At the HSEsol level, manganese sulfate (Cmcm) shows a unit cell dimension a of 5.239 Å, a unit-cell edge length b of 8.042 Å and a c-axis length of 6.767 Å. Experiment gives it a = 5.267, b = 8.046, c = 6.848 Å (diffraction, on the paper's own axes). According to DFT-PBE, Pd(IO3)2 (Pbca) has a unit cell dimension a of 6.520 Å, a unit-cell edge length b of 6.644 Å and a c-axis length of 14.518 Å. Experiment gives it a = 5.839, b = 6.037, c = 15.071 Å (293 K, diffraction, on the paper's own axes). According to PBE+D3, fcc yttrium dihydride has a unit cell dimension a of 5.152 Å. In experiments on it, a = 5.2 Å (fcc (beta phase, fluorite type), 300 K, quoted from earlier experiments). At the DFT-PBE level, alpha-bismuth niobate shows a unit cell dimension a of 5.806 Å, a unit-cell edge length b of 11.807 Å and a c-axis length of 5.076 Å. When it is measured, a = 5.683, b = 11.717, c = 4.985 Å (diffraction, on the paper's own axes). At the DFT (LDA) level, Li3Al2 (R-3m) shows a unit cell dimension a of 4.372 Å and a c-axis length of 13.780 Å. Experiment gives it a = 4.508, c = 14.259 Å. At the r2SCANh level, CsNbB2O6 (Pmn21) shows a unit cell dimension a of 7.560 Å, a unit-cell edge length b of 3.988 Å and a c-axis length of 9.746 Å. Experiment gives it a = 7.527, b = 3.988, c = 9.717 Å (diffraction, on the paper's own axes). According to SCAN, Ba3Ho2P4S16 (Pbcn) has a unit cell dimension a of 19.207 Å, a unit-cell edge length b of 10.291 Å and a c-axis length of 12.655 Å. As measured, it has a = 19.088, b = 10.248, c = 12.565 Å (293 K, diffraction, on the paper's own axes). At the OFR2 level, chromium gallium carbide (P63/mmc) shows a unit cell dimension a of 2.847 Å and a c-axis length of 12.352 Å. Experiment gives Cr2GaC (P63/mmc) a = 2.884, c = 12.605 Å (powder XRD). At the revTPSS level, orthorhombic silicon diselenide (Ibam) (remark: it relaxed far from the starting structure) shows a unit cell dimension a of 7.274 Å, a unit-cell edge length b of 12.823 Å and a c-axis length of 5.889 Å. Measurements on SiSe2 (Ibam) find a = 5.76, b = 6.03, c = 9.76 Å (diffraction, on the paper's own axes). At the AM05 level, defect chalcopyrite cadmium indium telluride (I-4) shows a unit cell dimension a of 6.305 Å and a c-axis length of 12.520 Å. As measured, it has a = 6.2 Å. According to DFT (LDA), La5Ge3 (P63/mcm) has a unit cell dimension a of 8.873 Å and a c-axis length of 6.625 Å. In the lab, it shows a = 8.941, c = 6.878 Å. At the DFT-r2SCAN level, δ-TiH2 (Fm-3m) shows a unit cell dimension a of 4.404 Å. In experiments on TiH2 (Fm-3m), a = 4.453 Å (powder, 295 K, X-ray diffraction). According to OFR2, HfAg (P4/nmm) has a unit cell dimension a of 3.399 Å and a c-axis length of 6.537 Å. According to r2SCAN+D3, orthorhombic perovskite strontium hafnate (Pnma) has a unit cell dimension a of 5.782 Å, a unit-cell edge length b of 8.143 Å and a c-axis length of 5.754 Å. When SrHfO3 (Pnma) is measured, a = 4.069 Å (perovskite, pseudocubic one-formula cell, on the paper's own axes). At the LAK level, Rb3Ti3O(PO4)3(P2O7) (Pca21) shows a unit cell dimension a of 18.303 Å, a unit-cell edge length b of 6.329 Å and a c-axis length of 14.827 Å. In experiments on it, a = 18.297, b = 6.304, c = 14.794 Å (orthorhombic, single crystal, 296.15 K, single-crystal XRD, on the paper's own axes). At the revPBE+D3 level, Nowotny–Juza lithium zinc phosphide shows a unit cell dimension a of 5.584 Å. In experiments on it, a = 5.76 Å (filled zincblende). According to HSEsol, L12 Pd3Sn (Pm-3m) has a unit cell dimension a of 3.955 Å. Experimentally, it has a = 3.978 Å (ordered Cu3Au type). According to DFT-PBE, half-Heusler TiPtSn (F-43m) has a unit cell dimension a of 6.230 Å. Experiment gives it a = 6.16 Å (diffraction). At the vdW-DF2 level, aluminum oxychloride (Pmmn) shows a unit cell dimension a of 3.235 Å, a unit-cell edge length b of 3.655 Å and a c-axis length of 7.998 Å. When it is measured, a = 3.61, b = 3.62, c = 7.67 Å (diffraction, on the paper's own axes). At the vdW-DF2 level, iron oxychloride (Pmmn) shows a unit cell dimension a of 3.485 Å, a unit-cell edge length b of 3.697 Å and a c-axis length of 8.064 Å. Experiment gives it a = 3.302, b = 3.78, c = 7.917 Å (diffraction, on the paper's own axes). According to revPBE+D3, corundum-type vanadium sesquioxide has a unit cell dimension a of 4.845 Å and a c-axis length of 14.201 Å. In experiments on V2O3 (R-3c), a = 4.99, c = 13.98 Å (karelianite). At the r2SCAN-L level, KSb5S8 (Pc) shows a unit cell dimension a of 8.355 Å, a unit-cell edge length b of 19.755 Å, a c-axis length of 12.356 Å and a β of 131.63 °. According to B3LYP, wurtz-kesterite Li2ZnSnSe4 has a unit cell dimension a of 6.847 Å, a unit-cell edge length b of 7.188 Å, a c-axis length of 10.891 Å and a β of 128.90 °. Experimentally, Li2ZnSnSe4 (Pc) has a = 6.685, b = 7.03 Å (single crystal, 296 K, single-crystal X-ray diffraction, on the paper's own axes). According to optB88-vdW, magnesium chromite (Cmcm) has a unit cell dimension a of 2.819 Å, a unit-cell edge length b of 9.580 Å and a c-axis length of 9.739 Å. When it is measured, a = 2.851, b = 9.489, c = 9.679 Å (powder, X-ray diffraction, on the paper's own axes).